We ran r2SCAN+rVV10 on C30H30N6O4 in P-1 and found that its atomic volume is 8.8 Å³/atom. As measured, it has a volume of 9.46 Å³/atom (120 K, diffraction).
We ran r2SCAN+rVV10 on CdH₁₀C₈O₁₂ in P-1 and found that its elastic constant C24 is 12.9 GPa, its elastic constant C25 is -5.4 GPa, its elastic constant C26 is -26.5 GPa, its elastic constant C34 is 12.9 GPa, its elastic constant C35 is 5.2 GPa and its elastic constant C36 is -1.7 GPa.